DFT results

| compound | symmetry | case | method | remark | result | expt. |
|---|---|---|---|---|---|---|
| MgSc6SnN8 | P-42m | - | r²SCAN+D3(BJ)-ATM | - | calculated width of the largest electronic gap close to EF 2.249 eV; calculated ε(lowest unoccupied) − ε(highest occupied) 2.249 eV | - |
| Cd3ZnS2Te2 | Pmm2 | iodine-on-tellurium substitution (I_Te) (next to 2 Cd and 2 Zn), 1 of 8 replaced | hybrid DFT (HSE06) | - | calculated width of the largest electronic gap close to EF 1.245 eV; calculated ε(lowest unoccupied) − ε(highest occupied) 0.000 eV | - |
| SnZnTe2 | - | neutral tellurium monovacancy (V_Te) (next to 3 Sn) in a sheet, 36 atoms per supercell | hybrid DFT (HSE06) | - | calculated width of the largest electronic gap close to EF 0.709 eV; calculated ε(lowest unoccupied) − ε(highest occupied) 0.709 eV | - |
| chalcopyrite ZnSiAs2 | I-42d | vanadium-on-silicon substitution, 1 of 8 replaced | CAM-B3LYP | doubtful | calculated width of the largest electronic gap close to EF 3.470 eV | undoped ZnSiAs2 (I-42d): band gap = 1.74 eV (experimental pseudodirect gap quoted from Landolt-Börnstein) |
| Sr2SnO4 | P42/ncm | - | hybrid DFT (HSE06) | - | calculated width of the largest electronic gap close to EF 4.609 eV; calculated ε(lowest unoccupied) − ε(highest occupied) 4.609 eV | Sr2SnO4 (Cmce): optical gap = 4.6 eV (roughly, at an unstated temperature, by optical absorption) |
| Sc7GaN8 | C2/m | neutral nitrogen monovacancy (V_N) (site 3 of 4), 32 atoms per supercell | DFT (LDA) | - | calculated width of the largest electronic gap close to EF 0.545 eV; calculated ε(lowest unoccupied) − ε(highest occupied) 0.000 eV | - |
| LuGaB2O6 | R-3 | - | r²SCAN0 | - | calculated width of the largest electronic gap close to EF 8.059 eV; calculated ε(lowest unoccupied) − ε(highest occupied) 8.059 eV | - |
| Cd2Zn3Se5 | R3m | bismuth-on-cadmium substitution (Bi_Cd) (site 2 of 2), 1 of 6 replaced | hybrid DFT (HSE06) | doubtful: the run may have ended in a false, metastable or unconverged electronic or spin state | calculated width of the largest electronic gap close to EF 1.696 eV | - |
| AgCd2AlTe4 | I-42m | phosphorus-on-tellurium substitution (P_Te), 1 of 16 replaced | hybrid DFT (HSE06) | - | calculated width of the largest electronic gap close to EF 1.706 eV; calculated ε(lowest unoccupied) − ε(highest occupied) 0.000 eV | - |
| CuPN2 | I-42d | bismuth-on-copper substitution (Bi_Cu), 1 of 8 replaced | N12-SX | - | calculated width of the largest electronic gap close to EF 1.787 eV; calculated ε(lowest unoccupied) − ε(highest occupied) 0.488 eV; total magnetization of the cell 0.006 μB; largest on-site spin moment 0.002 μB | - |
| WMo3Se6Te2 | P-6m2 | neutral tungsten-on-molybdenum antisite (W_Mo) (site 1 of 2), 36 atoms per supercell | rev-vdW-DF2 | - | calculated width of the largest electronic gap close to EF 0.592 eV; calculated ε(lowest unoccupied) − ε(highest occupied) 0.592 eV | - |
| Mg2Zn6S7Se | Pm | - | DSH | - | calculated width of the largest electronic gap close to EF 3.914 eV; calculated ε(lowest unoccupied) − ε(highest occupied) 3.914 eV | - |
| BaAl2Se2Te2 | Cccm | neutral aluminum monovacancy (V_Al), 28 atoms per supercell | DFT (LDA) | - | calculated width of the largest electronic gap close to EF 0.819 eV; calculated ε(lowest unoccupied) − ε(highest occupied) 0.077 eV | - |
| Mn3ZnF8 | C222 | neutral fluorine monovacancy (V_F) (site 2 of 3), 36 atoms per supercell | r²SCAN+rVV10 | not the ground state; doubtful | calculated width of the largest electronic gap close to EF 0.744 eV | - |
| Mg6SiO8 | Fm-3m | antimony-on-magnesium substitution (Sb_Mg), 1 of 12 replaced | hybrid DFT (HSE06) | doubtful: the run may have ended in a false, metastable or unconverged electronic or spin state | calculated width of the largest electronic gap close to EF 2.425 eV; calculated ε(lowest unoccupied) − ε(highest occupied) 0.000 eV; total magnetization of the cell 0.000 μB; largest on-site spin moment 0.000 μB | - |
| beta-FeSi2 | - | chromium-on-iron substitution (Cr_Fe) (site 2 of 2), 1 of 8 replaced | DFT (LDA) | - | calculated width of the largest electronic gap close to EF 0.531 eV; calculated ε(lowest unoccupied) − ε(highest occupied) 0.000 eV | undoped FeSi2 (β, Cmce): band gap = 0.87 eV (pseudo-direct, approximate) |